Simulation summary

Crystal  Symmetry  Method  Remark  Result  experiment
CsPdO6Br  P312  DFT (PBEsol)  -  shear modulus (Hill average) 25.36 GPa; Young's modulus (Hill average) 66.32 GPa; elastic constant C11 152.2 GPa; elastic constant C12 69.18 GPa; elastic constant C13 19.72 GPa  -
Ag$_{2}$GeO$_{3}$ (silver metagermanate)  Cc  hybrid DFT (HSE06)  -  calculated smallest direct gap 2.011 eV  -
SnZnNi$_{6}$  P$\bar{6}$m2  v2-sregTM  -  density of states within about 0.2 eV of the Fermi level 0.924 states/eV per atom; spin polarisation near the Fermi level -59.51 %; largest spin moment on one atom 0.265 μB  -
SnInCa  P6$_{3}$/mmc  DFT (PBEsol)  without LO-TO splitting  top optical phonon 233 cm-1  -
LiIrSn2O6  R3  DFT (r2SCAN)  -  density 7.833 g/cm³; mean distance to the nearest neighbour 2.032 Å; lattice constant a 5.271 Å; mean distance from the Sn site to its 6 nearest neighbours 2.093 Å  -
AgNbGe$_{2}$  P4/nmm  DFT (r2SCAN)  -  elastic constant C33 185.5 GPa; elastic constant C44 60.22 GPa; Poisson's ratio (Hill average) 0.296; longitudinal speed of sound in a polycrystal 5.071 km/s; transverse speed of sound in a polycrystal 2.728 km/s; elastic Debye temperature 354.1 K  -
PtFe$_{3}$  P2/m  AM05  -  volume 12 Å³/atom  PtFe3 (Pm-3m): volume 14.49 Å³/atom (diffraction)
Al$_{4}$In$_{2}$P$_{5}$Sb  P3m1  DFT (PBEsol)  -  volume 23 Å³/atom  -